Simulation summary

crystal; symmetry; method; atomic volume at 300 K with phonon contributions (PBEsol) [Å³/atom]; experiment
calcite LuBO3; R-3c; PBEsol, at 300 K with vibrations; 11.27; volume = 11.31 Å³/atom (diffraction)